formula, space group, functional, result, measured
Ag6GaSb, No. 187, PBE, volume 18.8 Å^3/atom, -
Ag3SnP7, No. 11, PBEsol, volume 19.5 Å^3/atom, volume = 19.82 Å³/atom (diffraction)
β-elemental tin, No. 141, PBE, lowest zone-centre optic mode frequency (negative when imaginary) 41.93 cm-1, -
ordered In0.6Ga0.4As0.2Sb0.8, No. 160, PBEsol, volume 31.0 Å^3/atom, -